Simulation summary

ordered Sn$_{0.25}$Si$_{0.75}$ (P3m1) ((0001) plane strained biaxially by +0.8%) was studied in WC, where its calculated band gap equals 0.00 eV.
Within DFT (LDA), InGa$_3$TeSe$_3$ (P3m1) (uniaxial ε_[11$\bar{2}$0] = +3%, ε$_⊥$ = 0) is found to have a calculated band gap of 0.00 eV.
Within DFT-PBEsol, PdNi3GeSi (P3m1) is found to have a calculated band gap of 0.00 eV.
Within GW (G0W0@PBEsol), Ga$_2$Al$_2$P$_3$As (Amm2) ([010] axis strained uniaxially by +2.4%) is found to have a calculated band gap of 1.94 eV.
Within HSE06@PBE, CaCdI$_4$ (P2/m) is found to have a calculated band gap of 3.19 eV.
PbGe$_4$Se$_2$Te$_3$ (Cm) was studied in DFT-HSE06, where its calculated band gap equals 0.55 eV.
In experiments on InTe (tetragonal TlSe-type, I4/mcm), the band gap is 0.4 eV (77 K, scanning tunnelling spectroscopy). Within HSE06@PBE, InTe (R3m) is found to have a calculated band gap of 0.66 eV.
Within GW (G0W0@PBE), Al$_3$PAs$_2$ (P3m1) is found to have a calculated band gap of 2.00 eV.
In experiments on CaSnO3 (R-3), the band gap is 4.4 eV (powder, optical absorption). CaSnO3 (R-3) was studied in HSE06@PBE, where its calculated band gap equals 4.72 eV.
Within LAK, NaAgH$_2$O$_2$ (Pm) is found to have a calculated band gap of 0.15 eV.
Within HSE06@PBE, scotlandite (PbSO$_3$) ([001] axis strained uniaxially by +2%) (remark: doubtful: the step to a band edge, which was taken from another method's bands, may not hold here) is found to have a calculated band gap of 4.39 eV.
Experiment gives unstrained VB (Cmcm) a band gap of 0 eV (metallic, no gap). Within DFT (LDA), VB (Fm-3m) (-1.5% uniaxial strain along [110]) is found to have a calculated band gap of 0.00 eV.